{"formula": "IrCu3", "sg": "P6_3/mmc, no. 194", "xc": "MACE-MPA-0 (machine-learned potential)", "bulk modulus [GPa]": 167}
{"formula": "SrPt2In2", "sg": "I4/mmm, no. 139", "xc": "HSE06", "bulk modulus [GPa]": 86}
{"formula": "CuPdAs", "sg": "F-43m, no. 216", "xc": "PBEsol", "bulk modulus [GPa]": 134}
{"formula": "Sr2Ca2Mg2Sb2AsP", "sg": "Cm, no. 8", "xc": "MACE-MPA-0 (machine-learned potential)", "bulk modulus [GPa]": 38}
{"formula": "CsRbLiInH6", "sg": "P3m1, no. 156", "xc": "PBEsol", "bulk modulus [GPa]": 18}
{"formula": "Ta2Ni2Ga", "sg": "Cmmm, no. 65", "xc": "PBEsol", "bulk modulus [GPa]": 206}
{"formula": "Co2AgAl3", "sg": "P4/mmm, no. 123", "xc": "PET-OMat-S (machine-learned potential)", "bulk modulus [GPa]": 129}
{"formula": "MgHfZn", "sg": "P4/nmm, no. 129", "xc": "MACE-MPA-0 (machine-learned potential)", "remark": "doubtful: it relaxed to a cell whose proportions differ from the given one's by over 8%", "bulk modulus [GPa]": 69}
{"formula": "Y2RhSi", "sg": "Amm2, no. 38", "xc": "HSE06", "bulk modulus [GPa]": 85}
{"formula": "InP", "sg": "P4_2/mnm, no. 136", "xc": "r²SCAN", "bulk modulus [GPa]": 63, "lab value": "InP (F-43m): bulk modulus 71 GPa (from measured elastic constants)"}
{"formula": "TiCu3", "sg": "Fm-3m, no. 225", "xc": "MACE-MPA-0 (machine-learned potential)", "bulk modulus [GPa]": 143}
{"formula": "Ca2InSn", "sg": "P4/mmm", "xc": "PBEsol", "bulk modulus [GPa]": 39}